Calculated properties

Experimentally, C4H12I4N2 (P-1) has a = 6.519, b = 7.495, c = 8.131 Å (single crystal, 295 K, single-crystal X-ray diffraction, on the paper's own axes). At the r2SCAN level, C4H12I4N2 (P-1) (pressurized to 4 GPa) shows a lattice constant a of 6.273 Å, a lattice constant b of 7.023 Å, a lattice constant c of 7.725 Å, a density of 3.664 g/cm³, a mean distance to the nearest neighbour of 1.361 Å and a shortest distance from H to its first shell of neighbours of 1.031 Å.
At the r2SCAN level, ordered ScSi0.25Ge0.75 (Cm) (Imm2 ordering) shows a lattice constant a of 8.027 Å, a lattice constant b of 7.482 Å, a lattice constant c of 5.407 Å, a density of 4.689 g/cm³ and a mean distance to the nearest neighbour of 2.656 Å.
According to PBEsol, Fe3Ir8 (C2/m) has a lattice constant a of 8.401 Å, a lattice constant b of 3.755 Å, a lattice constant c of 9.607 Å, a density of 19.36 g/cm³, a mean distance to the nearest neighbour of 2.639 Å and a β of the conventional cell of 105.2 °.
At the r2SCAN level, PtCd2Ag2 (Cm) shows a lattice constant a of 9.164 Å, a lattice constant b of 4.161 Å, a lattice constant c of 6.480 Å, a density of 11.91 g/cm³, a mean distance to the nearest neighbour of 2.851 Å and a β of the conventional cell of 134.1 °.
According to HSE06, rubidium lithium molybdate (P31c) (biaxially strained by +1% in the (0001) plane) has a lattice constant a of 5.636 Å, a lattice constant c of 9.535 Å, a density of 3.196 g/cm³, a mean distance to the nearest neighbour of 1.951 Å, a shortest distance from Li to its first shell of neighbours of 1.930 Å and a longest distance from Li to its first shell of neighbours of 1.957 Å.
At the PBEsol level, ZrSiC2 (P3m1) shows a lattice constant a of 3.305 Å, a lattice constant c of 22.23 Å, a density of 4.529 g/cm³, a mean distance to the nearest neighbour of 1.974 Å, a shortest distance from Zr to its first shell of neighbours of 2.093 Å and a longest distance from Zr to its first shell of neighbours of 2.251 Å.
According to r2SCAN, FeRhNi4 (Amm2) has a lattice constant a of 4.093 Å, a lattice constant b of 7.590 Å, a lattice constant c of 4.402 Å, a density of 9.557 g/cm³ and a mean distance to the nearest neighbour of 2.496 Å.
In experiments on AuSn4 (Ccce), a = 6.516 Å (298 K, Bond X-ray diffractometry, on the paper's own axes). In experiments on unstrained AuSn4 (η, PtSn4 type, Aea2), the density is 9.2 g/cm³. At the r2SCAN level, η-AuSn4 (Ccce) (biaxially strained by +1% in the (001) plane) shows a lattice constant a of 6.558 Å, a lattice constant b of 12.16 Å, a lattice constant c of 6.475 Å, a density of 8.644 g/cm³, a mean distance to the nearest neighbour of 2.901 Å and a shortest distance from Sn to its first shell of neighbours of 2.901 Å.
According to r2SCAN, In2Ga2P3As (P3m1) has a lattice constant a of 4.034 Å, a lattice constant c of 13.39 Å, a density of 4.724 g/cm³ and a mean distance to the nearest neighbour of 2.457 Å.
At the r2SCAN level, FePd2PtNi4 (Pmmm) shows a lattice constant a of 3.590 Å, a lattice constant b of 3.754 Å, a lattice constant c of 7.454 Å, a density of 11.55 g/cm³ and a mean distance to the nearest neighbour of 2.547 Å.
According to r2SCAN, FeRu3Al12 (Amm2) (biaxially strained by -1.5% in the (001) plane) has a lattice constant a of 6.373 Å, a lattice constant b of 8.960 Å, a lattice constant c of 9.174 Å, a density of 4.329 g/cm³, a mean distance to the nearest neighbour of 2.395 Å and a shortest distance from Al to its first shell of neighbours of 2.344 Å.
According to PBEsol, InGa3P3Sb (P3m1) has a lattice constant a of 4.032 Å, a lattice constant c of 13.32 Å, a density of 4.769 g/cm³ and a mean distance to the nearest neighbour of 2.421 Å.
At the HSE06 level, CsRbNaAs (P63mc) shows a lattice constant a of 5.419 Å, a lattice constant c of 12.35 Å, a density of 3.344 g/cm³, a mean distance to the nearest neighbour of 3.399 Å, a shortest distance from Rb to its first shell of neighbours of 3.603 Å and a longest distance from Rb to its first shell of neighbours of 4.386 Å.
At the r2SCAN level, Ni12AlAs3 (P4/mmm) shows a lattice constant a of 3.541 Å, a lattice constant c of 14.18 Å, a density of 8.927 g/cm³ and a mean distance to the nearest neighbour of 2.480 Å.
At the HSE06 level, CaAl2Te4 (I422) shows a lattice constant a of 8.147 Å, a lattice constant c of 6.677 Å, a density of 4.530 g/cm³, a mean distance to the nearest neighbour of 2.742 Å, a shortest distance from Te to its first shell of neighbours of 2.626 Å and a longest distance from Te to its first shell of neighbours of 2.626 Å.
At the r2SCAN level, BaV2SnO6 (P4/mmm) shows a lattice constant a of 3.898 Å, a lattice constant c of 7.790 Å, a density of 6.369 g/cm³ and a mean distance to the nearest neighbour of 2.097 Å.
As measured, Bi2O3 (P-421c) has a = 7.73, c = 5.659 Å (diffraction) and a density of 9.17 g/cm³ (β, metastable phase). At the HSE06 level, bismuth oxide (P-421c) shows a lattice constant a of 7.889 Å, a lattice constant c of 5.666 Å, a density of 8.777 g/cm³, a mean distance to the nearest neighbour of 2.101 Å, a shortest distance from O to its first shell of neighbours of 2.096 Å and a longest distance from O to its first shell of neighbours of 2.368 Å.
According to r2SCAN, Ga3In4As4Sb3 (R3m) (pressurized to 8 GPa) has a lattice constant a of 4.171 Å, a lattice constant c of 71.52 Å, a density of 6.165 g/cm³, a mean distance to the nearest neighbour of 2.478 Å, a shortest distance from Sb to its first shell of neighbours of 2.555 Å and a longest distance from Sb to its first shell of neighbours of 2.725 Å.
According to PBEsol, MoAu4 (C2/m) (biaxially strained by +1% in the (010) plane) has a lattice constant a of 9.103 Å, a lattice constant b of 4.026 Å, a lattice constant c of 6.424 Å, a density of 17.54 g/cm³, a mean distance to the nearest neighbour of 2.816 Å and a shortest distance from Mo to its first shell of neighbours of 2.854 Å.
Measurements on ScI3 (R-3) find a density of 4.7 g/cm³. At the HSE06+D3 level, scandium iodide (P63/m) (initial structure: P63/m) shows a lattice constant a of 10.48 Å, a lattice constant c of 3.794 Å, a density of 3.919 g/cm³, a mean distance to the nearest neighbour of 2.904 Å and a shortest distance from Sc to another atom of 2.904 Å.
In experiments on GaNbO4 (C2/m), a = 12.66, b = 3.792, c = 6.615 Å (diffraction, on the paper's own axes). According to r2SCAN, gallium niobate (C2/m) (biaxially strained by +1.5% in the (001) plane) has a lattice constant a of 12.70 Å, a lattice constant b of 3.853 Å, a lattice constant c of 6.573 Å, a density of 4.924 g/cm³, a mean distance to the nearest neighbour of 1.894 Å and a shortest distance from Nb to its first shell of neighbours of 1.797 Å.
At the HSE06 level, InGaAl5P7 (R3m) (-1% biaxial strain in the (0001) plane) shows a lattice constant a of 3.873 Å, a lattice constant c of 67.52 Å, a density of 3.046 g/cm³, a mean distance to the nearest neighbour of 2.374 Å, a shortest distance from P to its first shell of neighbours of 2.351 Å and a longest distance from P to its first shell of neighbours of 2.543 Å.
According to r2SCAN, TaNbRu2Cu4 (Pmm2) (-1% axial strain in the [001] direction) has a lattice constant a of 3.664 Å, a lattice constant b of 3.910 Å, a lattice constant c of 7.603 Å, a density of 11.13 g/cm³, a mean distance to the nearest neighbour of 2.593 Å and a shortest distance from Ta to its first shell of neighbours of 2.534 Å.
At the PBEsol level, CoRu5Sn6 (C2/m) (biaxially strained by +1.2% in the (001) plane) shows a lattice constant a of 11.00 Å, a lattice constant b of 8.734 Å, a lattice constant c of 5.376 Å, a density of 9.257 g/cm³, a mean distance to the nearest neighbour of 2.667 Å and a shortest distance from Ru to its first shell of neighbours of 2.643 Å.
At the PBEsol level, Cr2TiW2N5 (P3m1) (biaxially strained by +1% in the (0001) plane) shows a lattice constant a of 2.825 Å, a lattice constant c of 13.45 Å, a density of 10.53 g/cm³, a mean distance to the nearest neighbour of 2.097 Å, a shortest distance from Ti to its first shell of neighbours of 2.130 Å and a longest distance from Ti to its first shell of neighbours of 2.177 Å.
At the r2SCAN level, Sn4GeSiC2 (Pm) (pressurized to 2 GPa) shows a lattice constant a of 6.408 Å, a lattice constant b of 3.874 Å, a lattice constant c of 7.010 Å, a density of 5.721 g/cm³, a mean distance to the nearest neighbour of 2.120 Å and a shortest distance from Sn to its first shell of neighbours of 2.228 Å.
At the r2SCAN level, LaAg2O4 (I41/a) (biaxially strained by +0.75% in the (001) plane) shows a lattice constant a of 6.130 Å, a lattice constant c of 10.35 Å, a density of 7.150 g/cm³, a mean distance to the nearest neighbour of 2.132 Å, a shortest distance from Ag to its first shell of neighbours of 2.064 Å and a longest distance from Ag to its first shell of neighbours of 2.079 Å.
At the PBEsol level, InCuAl2O4 (P-6m2) shows a lattice constant a of 2.880 Å, a lattice constant c of 12.08 Å, a density of 5.671 g/cm³, a mean distance to the nearest neighbour of 1.938 Å, a shortest distance from Al to its first shell of neighbours of 1.919 Å and a longest distance from Al to its first shell of neighbours of 1.924 Å.
According to r2SCAN, PdAu2Zn5 (I4/mmm) (pressurized to 8 GPa) has a lattice constant a of 4.143 Å, a lattice constant c of 13.13 Å, a density of 12.19 g/cm³, a mean distance to the nearest neighbour of 2.614 Å, a shortest distance from Zn to its first shell of neighbours of 2.599 Å and a longest distance from Zn to its first shell of neighbours of 2.930 Å.
According to PBE, HfV2Sn3 (Cmcm) has a lattice constant a of 3.331 Å, a lattice constant b of 10.65 Å and a lattice constant c of 13.66 Å.
According to PBEsol, RuCoSi (P4/nmm) (+1.5% biaxial strain in the (001) plane) has a lattice constant a of 3.561 Å, a lattice constant c of 5.741 Å, a density of 8.579 g/cm³, a mean distance to the nearest neighbour of 2.311 Å, a shortest distance from Co to its first shell of neighbours of 2.303 Å and a longest distance from Co to its first shell of neighbours of 2.643 Å.
At the PBEsol level, RuIr2Co2 (P-3m1) (parallel spin configuration) shows a lattice constant a of 2.650 Å, a lattice constant c of 10.42 Å, a density of 15.81 g/cm³ and a mean distance to the nearest neighbour of 2.527 Å.